First-principles data

Q: What does PBE+D3(BJ) give for ordered Sn0.5Ge0.5Se2 (space group No. 164) (+1% biaxial strain parallel to (0001))?
A: The volume is 23.9 Å³ per atom.

Task: estimate the r2SCAN+SOC result for Na (elemental sodium) (space group No. 139).
Answer: volume 37.7 Å³ per atom
When Na (Im-3m) is measured, the volume is 37.71 Å³/atom (5 K, diffraction).

Q: What does GGA-PBEsol give for LiBiPb2O6 (space group No. 146) (-1.5% biaxial strain parallel to (0001))?
A: The computed band gap is 0.78 eV.

Task: estimate the SCAN result for HfVN2 (space group No. 187) (remark: doubtful: it includes the strain energy of another functional's geometry).
Answer: formation energy -1.44 eV per atom

Task: estimate the HSE result for CrF3 (chromic fluoride) (space group No. 167) (spin-paired calculation).
Answer: computed band gap 0.00 eV

Q: What does DFT-LDA give for rutile VO2 (space group P42/mnm)?
A: The volume is 9.3 Å³ per atom.
Experiment gives VO2 (P42/mnm) a volume of 9.77 Å³/atom (diffraction).

Task: estimate the GW (G0W0@PBEsol) result for ordered Mg0.25Zn0.75O (space group No. 25) (+1.5% biaxial strain parallel to (001)).
Answer: computed band gap 2.34 eV
Experiment gives Mg0.25Zn0.75O (alloy, P63mc) a band gap of 3.83 eV (film, optical absorption).

Task: estimate the GGA-PBEsol result for HfMoN2 (space group P-3m1) (remark: doubtful).
Answer: density of states within about 0.2 eV of the Fermi level 0.282 states/eV per atom

Task: estimate the PET-MAD-S 1.6 (machine-learned potential) result for CuZnS2 (space group No. 156) (+3% equibiaxial strain in (0001), other strain components zero) (remark: without LO-TO splitting).
Answer: highest zone-center phonon 296 cm⁻¹

Q: What does r2SCAN+D4 give for fluorite cadmium difluoride (-3.6% biaxial strain parallel to (001))?
A: The energy relative to the unstrained cell is 22.82 meV/atom and the mean in-plane stress, positive in tension is -8.048 GPa.

Q: What does GGA-PBE give for FeCoB2 (space group No. 31) (+3% biaxial strain parallel to (001))?
A: The computed band gap is 0.00 eV.

Q: What does MACE-MPA-0 (machine-learned potential) give for hexagonal tungstic oxide (space group No. 191)?
A: The volume is 15.7 Å³ per atom.
In the lab, it shows a volume of 14.99 Å³/atom (diffraction).

Q: What does rSCAN give for In3Ga2P2As3 (space group No. 160)?
A: The computed smallest direct gap is 0.461 eV.

Q: What does GGA-PBEsol give for SrGa2In2 (space group No. 44) (-2.4% equibiaxial strain in (010), other strain components zero)?
A: The density of states within about 0.2 eV of the Fermi level is 0.297 states/eV per atom.

Task: estimate the GGA-PBEsol result for InGaAl2N4 (space group No. 8) (+2% equibiaxial strain in (001), other strain components zero).
Answer: mean distance to the nearest neighbour 1.953 Å, shortest distance from Al to its first shell of neighbours 1.897 Å and longest distance from Al to its first shell of neighbours 1.994 Å

Task: estimate the GGA-PBE result for W2MoO9 (space group No. 65) (-1% biaxial strain parallel to (001)).
Answer: volume 15.1 Å³ per atom

Q: What does PET-OMat-S (machine-learned potential) give for Nb3V2N5 (space group I4/mmm) (remark: without LO-TO splitting)?
A: The highest zone-center phonon is 559 cm⁻¹.

Task: estimate the rev-vdW-DF2 result for h-BN (space group P63/mmc) (-1% biaxial strain in the (0001) plane).
Answer: computed band gap 3.57 eV
In experiments on unstrained BN (hexagonal, P63/mmc), the band gap is 6.4 eV (approximate).

Task: estimate the GGA-PBE result for KTlF4 (space group No. 140) (remark: doubtful).
Answer: computed band gap 2.40 eV

Task: estimate the GGA-PBEsol result for V5B2Si (space group I4/mcm) (-1.6% biaxial strain in the (100) plane).
Answer: density of states within about 0.4 eV of the Fermi level 0.465 states/eV per atom, energy relative to the unstrained cell 9.854 meV/atom and mean in-plane stress, positive in tension -9.305 GPa

Q: What does r²SCAN give for HfTe2 (hafnium(IV) telluride) (space group No. 164)?
A: The density of states within about 0.2 eV of the Fermi level is 0.222 states/eV per atom and the mean Fermi velocity is 4.734 10⁵ m/s.

Q: What does GGA-PBE give for KScCd2F8 (space group No. 8) (uniaxially strained by -0.75% along [010])?
A: The computed band gap is 3.64 eV.

Task: estimate the GGA-PBEsol result for NbV2MoO6 (space group R3) (remark: doubtful).
Answer: magnetic moment 0.28 μB per atom

Q: What does HSE give for Ba2PbSnO6 (space group Fm-3m)?
A: The computed band gap is 0.85 eV.

Task: estimate the GGA-PBEsol result for Y2ScAlO6 (space group P-6m2) (at 6 GPa).
Answer: electron effective mass 0.85 electron masses

Q: What does HSE06@PBE give for Mg3CdZn2O6 (space group P3m1) (+2% biaxial strain in the (0001) plane)?
A: The computed band gap is 2.17 eV.

Task: estimate the GGA-PBEsol result for ordered Ca0.5Ba0.5O2 (space group No. 14).
Answer: volume 14.8 Å³ per atom

Task: estimate the PET-OMat-S (machine-learned potential) result for ScMg2Se3F (space group No. 187).
Answer: volume 18.8 Å³ per atom

Task: estimate the PBE+D3(BJ) result for KNa2SbCl6 (space group P4/m).
Answer: formation energy -1.44 eV per atom

Task: estimate the HSEsol result for La2FeScO6 (space group P4/mmm).
Answer: largest spin moment on one atom 2.586 μB

Task: estimate the DFT-LDA result for CuCo7 (space group P4/mmm) (-1.5% biaxial strain in the (001) plane).
Answer: magnetic moment 1.38 μB per atom

Q: What does GGA-PBEsol give for Pb2ZrTiO6 (space group Pmm2) (-0.75% biaxial strain in the (001) plane)?
A: The volume is 13.6 Å³ per atom.